MACE-MPA-0 (machine-learned potential) gives a neutral Au-on-Pt antisite (site 3 of 3) in La4Pt3Au (Pmm2) (32-atom cell, from the pure elements) an E_f of 0.71 eV.
PET-MAD-S 1.6+D3(BJ) (machine-learned potential) predicts that ilmenite MgTiO3 has a V/N of 10.1 Å³/atom. In the lab, it shows a volume of 10.25 Å³/atom (diffraction).
DFT (r2SCAN) predicts that MgLaIrGe2 (#119) has a V/N of 19.7 Å³/atom.
hybrid DFT (HSE06) gives platinum substituting for beryllium (Pt_Be) in orthorhombic BeSiN2 (1/8 substitution) a lattice constant a of 5.018 Å, a b-axis length of 5.868 Å, a unit-cell edge length c of 4.728 Å, an average distance from the dopant site to its 4 nearest neighbors of 2.098 Å and a relative variation of the volume per atom of 5.075 %.
hybrid DFT (HSE06) predicts that ZnO (#8) has a calculated E_g of 2.43 eV. Experiment gives ZnO (phase not stated) a band gap of 3.2 eV (near room temperature).
DFT-PBEsol predicts that GaAl4As4Sb (#119) has an electron band mass of 0.11 mₑ.
PET-MAD-S 1.6 (machine-learned potential) predicts that Hf5Ti3Ru2 (P1) has a polycrystalline shear modulus in the Voigt-Reuss-Hill approximation of 57.34 GPa, an aggregate Young's modulus Y (VRH) of 148.2 GPa, a largest normal-mode wavenumber at the simulation cell's Brillouin-zone center of 235.3 cm⁻¹, a ΔE_mix vs. I4/m Ti4Ru and I4/m Hf4Ru of 26.44 meV atom⁻¹, an isotropic Poisson ratio (VRH) of 0.292 and a speed of sound (longitudinal, polycrystalline) of 4.198 km s⁻¹.
DFT-PBEsol gives barium substituting for rubidium (Ba_Rb) in RbCuF3 (#65) (1/6 substitution) an average DOS within approximately ±0.4 eV of the Fermi level of 0.362 states/eV per atom.
MACE-MPA-0 (machine-learned potential) predicts that Pt substituting for Ni in Ca2Rh3Ni (R-3m) (1 in 4) has a substitution energy E_sub of -1.14 eV.
hybrid DFT (HSE06) gives Cu4In3Sn3BiSb (#6) a calculated E_g of 0.00 eV.
DFT-PBEsol gives the (010) surface of HgZnSSe (Pm) (6.0 Å film) a surface energy γ of 0.28 J/m2.
hybrid DFT (HSE06) gives tin substituting for antimony (Sn_Sb) in Ba3NiSb2O9 (#164) (1/4 substitution) a calculated largest E_g near the Fermi energy of 1.336 eV, a calculated gap between the highest occupied and lowest unoccupied levels of 0.000 eV, a total magnetization of the cell of 3 μ_B and a largest atomic spin magnetic moment of 1.753 μ_B.